r2SCAN run on Pr2Mo4O15 [P-1] finished: volume = 15.6 Å³ per atom
r2SCAN+rVV10 run on GaSbCl6 [P2_1/c] finished: volume = 28.1 Å³ per atom [measured: volume = 29.48 Å³/atom (diffraction)]
r2SCAN+rVV10 run on C9H17NO4 [P21] finished: volume = 7.7 Å³ per atom
r2SCAN run on NaPu(SO4)2 [I-4] finished: volume = 11.7 Å³ per atom